First-principles data

Calculations on GaTiF$_{7}$ (P3$_{1}$21, no. 152) with r2SCAN yield a volume per atom of 14 Å³ per atom.
Calculations on La2Y3TaWO12 (C2) with r2SCAN yield a volume per atom of 14 Å³ per atom.
Calculations on Cu$_{3}$Mg$_{16}$O$_{19}$ (R$\bar{3}$, no. 148) with r²SCAN+U yield a volume per atom of 9 Å³ per atom.
With r2SCAN, we obtain for Sc$_{7}$GeN$_{5}$ (P4mm, no. 99) (spin-unpolarized) a volume per atom of 13 Å³ per atom.
With r2SCAN, we obtain for Mg$_{2}$IrGa (P6$_{3}$/mmc, no. 194) a volume per atom of 17 Å³ per atom.
With HSE06, we obtain for Zn(SH)$_{2}$ (Fdd2, no. 43) a volume per atom of 18 Å³ per atom.
Calculations on Na3AlO2(O2) (Imma) with r2SCAN yield a volume per atom of 15 Å³ per atom.
In the lab, Nb (Im-3m) shows a volume of 18.56 Å³/atom (diffraction). With r2SCAN, we obtain for bcc Nb a volume per atom of 18 Å³ per atom.